First-principles data

cubic Laves phase Pd₂Sr; DFT-PBEsol; B_0: 97 GPa
TiSrLiH₆ [F4̄3m]; PET-OMat-S+D3(BJ) (machine-learned potential); B_0: 37 GPa
Ni₃Co₃Cu₂ [P4mm]; EAM (force field); B_0: 168 GPa
Zn₆CN₂Te [Pmn2₁]; PET-MAD-S 1.6 (machine-learned potential); B_0: 23 GPa
Co₆TaTi [P4/mmm]; EAM (force field); B_0: 185 GPa
ZrMo₂Si₂ [I4/mmm]; SevenNet-l3i5 (machine-learned potential); B_0: 178 GPa
wurtzite HgSe; DFT-PBEsol; B_0: 51 GPa [experimental value: HgSe (F-43m): bulk modulus = 51.66 GPa (ultrasonic elastic constants)]
AgCoYB₂ [I4̄m2]; PET-OMat-S (machine-learned potential); B_0: 151 GPa
Al₂CuNi [P4/mmm]; DFT-PBEsol; B_0: 152 GPa
IrSi [P2₁3]; DFT-PBEsol; B_0: 273 GPa
bcc Li; MACE-MPA-0 (machine-learned potential); B_0: 17 GPa [experimental value: bulk modulus = 12.1 GPa (bcc, single crystal, from stiffness constants)]
wurtzite CdS [P6₃mc]; DFT-PBEsol; B_0: 62 GPa [experimental value: bulk modulus = 59 GPa]
Fe₂BiTiO₆ [R3]; PET-OMat-S (machine-learned potential) (remark: not the ground state); B_0: 139 GPa
Mo₄S₄Se₃Te [P3m1]; GFN1-xTB (tight binding) (remark: doubtful: it relaxed to a cell whose proportions differ from the given one's by over 8%); B_0: 52 GPa
CdZn3S4 [P-43m]; r2SCAN+D3(BJ); B_0: 76 GPa
AlGa₂N₂As [P3m1]; DFT-PBE; B_0: 101 GPa